{"formula": "TiSiC2", "sg": "P3m1, #156", "case": "pressure: 6 GPa", "xc": "GLLB-SC", "mean electron mass [electron masses]": 1.01}
{"formula": "FePt2Ni intermetallic", "sg": "Pmmm, #47", "xc": "SevenNet-l3i5 (machine-learned potential)", "remark": "without LO-TO splitting", "top optical phonon [cm⁻¹]": 223}
{"formula": "LuGa3O6", "sg": "Cm", "xc": "MACE-MPA-0+D3(BJ) (machine-learned potential)", "remark": "without LO-TO splitting", "top optical phonon [cm⁻¹]": 702}
{"formula": "Fe3In2 intermetallic", "sg": "R-3m, #166", "xc": "vdW-DF-C09", "net moment [μB per atom]": 1.2}
{"formula": "Ga5Al3N8", "sg": "P3m1", "case": "+1% uniaxial strain along [1-100]", "xc": "PET-MAD-S 1.6 (machine-learned potential)", "energy relative to the unstrained cell [meV/atom]": 1.110, "uniaxial stress, positive in tension [GPa]": 3.150}
{"formula": "niobium phosphide (NbP)", "sg": "I41md, #109", "xc": "optB88-vdW", "volume [Å³ per atom]": 16}
{"formula": "scandium indium nitride ScInN2", "sg": "P-6m2, #187", "case": "+3.6% strain applied along the [0001] axis", "xc": "PBEsol", "volume [Å³ per atom]": 14}
{"formula": "anatase-type zirconia", "sg": "I41/amd, #141", "xc": "PET-OMAD-S (machine-learned potential)", "volume [Å³ per atom]": 14, "expt.": "ZrO2 (P21/c): volume 11.70 Å³/atom (diffraction)"}
{"formula": "α-NaVO2", "case": "under biaxial strain of +3% in the (001) plane, other dimensions fixed", "xc": "SevenNet-l3i5+D3(BJ) (machine-learned potential)", "remark": "not the ground state", "lowest optical phonon at the zone centre (negative if imaginary) [cm⁻¹]": 134.8}
{"formula": "Co4Pd3Ni", "sg": "Amm2", "case": "-1% biaxial strain in the (001) plane", "xc": "PBEsol", "lattice constant a [Å]": 2.582, "lattice constant b [Å]": 14.20, "lattice constant c [Å]": 5.233, "density [g/cm³]": 10.62, "mean distance to the nearest neighbour [Å]": 2.482, "shortest distance from Pd to its first shell of neighbours [Å]": 2.455}
{"formula": "Sn2SSe2Te", "sg": "P3m1, #156", "xc": "LDA", "density of states within about 0.2 eV of the Fermi level [states/eV per atom]": 0.481}
{"formula": "B1 vanadium carbide", "xc": "PW91", "density of states within about 0.2 eV of the Fermi level [states/eV per atom]": 0.550, "mean Fermi velocity [10⁵ m/s]": 4.751}